Simulation summary

LiAlHf2O6 (P4/mmm) by DFT-PBE => cell volume per atom 13.1 Å³/atom
CdIn (Pmmn) by DFT-PBEsol => cell volume per atom 23.0 Å³/atom
ordered Hf0.2Ti0.8N (I4/m) by PET-OMat-S (machine-learned potential) => cell volume per atom 10.1 Å³/atom
SnGe11 (P3m1) by GFN1-xTB (tight binding) => cell volume per atom 24.9 Å³/atom
Zn6S3Se2Te (P3m1) by Stillinger-Weber (force field) => cell volume per atom 22.5 Å³/atom
Sb (Pm-3m) by PET-OMat-S (machine-learned potential) => cell volume per atom 29.6 Å³/atom [experiment: volume 31.55 Å³/atom (diffraction)]
rutile GeO2 (P42/mnm), +1% biaxial strain in the (100) plane by DFT-PBE => cell volume per atom 9.8 Å³/atom [experiment: unstrained GeO2 (P42/mnm): volume 9.20 Å³/atom (diffraction)]
NiCu3 (Pm-3m) by CHGNet 0.3.0 (machine-learned potential) => cell volume per atom 11.5 Å³/atom
ordered Sc0.75Al0.25N (R-3m) by MACE-MPA-0 (machine-learned potential) => cell volume per atom 10.7 Å³/atom
half-Heusler ScPdSb by DFT-PBE => cell volume per atom 21.6 Å³/atom
ordered Hf0.25Zr0.75O2 (I-42m), -0.8% biaxial strain in the (110) plane by DFT-PBE => cell volume per atom 11.4 Å³/atom
1T-TiSe2, +0.5% biaxial strain in the (0001) plane by vdW-DF-cx => cell volume per atom 21.8 Å³/atom [experiment: unstrained TiSe2 (P-3m1): volume 21.80 Å³/atom (diffraction)]
TaTi2C2Si (P-6m2) by SevenNet-0 (machine-learned potential) => cell volume per atom 12.4 Å³/atom
Ba2PbSnO6 (P4/mmm), +1% uniaxial strain along [110] by DFT-PBEsol => cell volume per atom 14.9 Å³/atom
B2 LiAg, -2% uniaxial strain along [110] by DFT-PBEsol => cell volume per atom 15.0 Å³/atom [experiment: unstrained LiAg (Pm-3m): volume 15.90 Å³/atom (diffraction)]
Ni2H (R-3m) by DFT-PBE => cell volume per atom 7.9 Å³/atom